LaAg2Al2 in I4/mmm, No. 139, P = 6 GPa | PBEsol+SOC (remark: without LO-TO splitting) | top zone-centre optical mode: 384 cm⁻¹
CdO in Pm-3n, No. 223 | r²SCAN (remark: without LO-TO splitting) | top zone-centre optical mode: 558 cm⁻¹; vs experimental value: CdO (rocksalt, Fm-3m): highest zone-centre phonon 262 cm⁻¹ (infrared measurements)
Pd2In3 in P-3m1, No. 164, uniaxial strain ∥ [11-20]: +2%, transverse dimensions constant | PET-OMat-S (machine-learned potential) (remark: without LO-TO splitting) | top zone-centre optical mode: 167 cm⁻¹
Ga3NPAs in Imm2 | r²SCAN (remark: without LO-TO splitting) | top zone-centre optical mode: 473 cm⁻¹
MoRu2Ni in P4/mmm, No. 123 | MACE-MPA-0 (machine-learned potential) (remark: without LO-TO splitting) | top zone-centre optical mode: 184 cm⁻¹
SnPbSi6 in P-42m, No. 111 | GFN1-xTB (tight binding) (remark: without LO-TO splitting) | top zone-centre optical mode: 426 cm⁻¹
HgScAu2Si2 in P-6m2, +1.5% biaxial strain in the (0001) plane | PBEsol (remark: without LO-TO splitting) | top zone-centre optical mode: 314 cm⁻¹
MgLuAlO4 in Imma, +1% uniaxial strain along [010] | PBEsol (remark: without LO-TO splitting) | top zone-centre optical mode: 655 cm⁻¹
Na2PbBr4 in Cmmm, No. 65 | MACE-MPA-0 (machine-learned potential) (remark: without LO-TO splitting) | top zone-centre optical mode: 168 cm⁻¹
Mg3Cu2In in P4/mmm | PBEsol (remark: without LO-TO splitting) | top zone-centre optical mode: 265 cm⁻¹
Sb2SO6 in C2/c, No. 15 | r²SCAN (remark: without LO-TO splitting) | top zone-centre optical mode: 1190 cm⁻¹
In4Al3P6As in R3m, No. 160 | PBEsol (remark: without LO-TO splitting) | top zone-centre optical mode: 444 cm⁻¹
NaTlFe2S4 in C2, No. 5 | PBEsol (remark: without LO-TO splitting) | top zone-centre optical mode: 414 cm⁻¹
Rb2PBr5 in I4mm, No. 107 | BLYP+D3(BJ) (remark: without LO-TO splitting) | top zone-centre optical mode: 353 cm⁻¹
chalcopyrite LiGaSe2 | PET-MAD-S 1.6 (machine-learned potential) (remark: without LO-TO splitting) | top zone-centre optical mode: 339 cm⁻¹
Ru2Pt3 in R-3m, No. 166, under biaxial strain of +2.4% in the (0001) plane, other dimensions fixed | PBEsol (remark: without LO-TO splitting) | top zone-centre optical mode: 252 cm⁻¹
Mo2GaC in R3m, No. 160 | PET-OMAD-S (machine-learned potential) (remark: without LO-TO splitting) | top zone-centre optical mode: 651 cm⁻¹
ordered Si0.5Ge0.5 in Amm2, No. 38, in the SiSn lattice | r²SCAN (remark: without LO-TO splitting) | top zone-centre optical mode: 354 cm⁻¹; vs experimental value: Si0.5Ge0.5 (diamond-type random alloy, Fd-3m): highest zone-centre phonon 490 cm⁻¹ (film, 300 K, Raman scattering)
In2GaP3 in P3m1, No. 156, under biaxial strain of -0.75% in the (0001) plane | PBEsol (remark: without LO-TO splitting) | top zone-centre optical mode: 359 cm⁻¹
Lu2HfO5 in Cmcm, No. 63 | PBEsol (remark: without LO-TO splitting) | top zone-centre optical mode: 721 cm⁻¹
MgCd2AsClI2 in Pm, No. 6 | r²SCAN (remark: without LO-TO splitting) | top zone-centre optical mode: 302 cm⁻¹
TlF in P4/nmm, No. 129, P = 2 GPa | r2SCAN+rVV10 (remark: without LO-TO splitting) | top zone-centre optical mode: 244 cm⁻¹
CsK2OCl in P4/mbm, No. 127, in the RbK2OCl lattice | PBEsol (remark: without LO-TO splitting) | top zone-centre optical mode: 265 cm⁻¹
Ti3Zn2Sn in P4/mmm, No. 123, in the Ti3Zn2Ga lattice | HSE06 (remark: without LO-TO splitting) | top zone-centre optical mode: 264 cm⁻¹